Computed values

crystal, symmetry, case, measured, functional, remark, result
monoclinic Pt2Ni2Ga3Al3, Pm, -, -, r²SCAN, -, density of states within about 0.2 eV of the Fermi energy 0.208 states/eV per atom
orthorhombic LiH2OCl, Cmcm, ε_biax = +0.75% in the (100) plane, -, PBE+D3, doubtful, hole effective mass (harmonic mean over directions) 1.730 mₑ
tetragonal MgNiH2, P4/mmm, ε_biax = +3% in the (001) plane, -, PBE, -, atomic volume 9.1 Å3/atom
orthorhombic TiPtAl2, Pmc2_1, -, -, EAM (force field), -, atomic volume 16.2 Å3/atom
orthorhombic Pb2SnTiO6, Amm2, -, -, r²SCAN+rVV10, -, conduction-band effective mass 0.47 mₑ
orthorhombic YVB3C, Pbam, -, -, PBE, -, magnetic moment 0.00 μB/atom
trigonal Li3LaBi2, P-3m1, ε_biax = -2% in the (0001) plane, "unstrained Li3LaBi2 (P-3m1): volume 24.06 Å³/atom (200 K, diffraction)", PBE+D3(BJ), -, atomic volume 22.7 Å3/atom
orthorhombic NaLaHf2O6, Amm2, -, -, PBE, -, computed minimum direct band gap 3.993 eV
monoclinic Ga2B2N3P, Cm, -, -, PBE, -, E_f -0.33 eV per atom
rhombohedral ScBiO3, R3c, -, -, PBE, -, E_f -2.35 eV per atom
trigonal SnSiGe2, P3m1, uniaxial [11-20] strain of -1.2%, -, PET-MAD-S 1.6+D3(BJ) (machine-learned potential), -, lowest Γ-point phonon frequency excluding acoustic modes (imaginary reported as negative) 41.52 cm-1
D022 TiAl3, I4/mmm, ε_biax = +3% in the (001) plane, -, MACE-MPA-0 (machine-learned potential), -, atomic volume 16.3 Å3/atom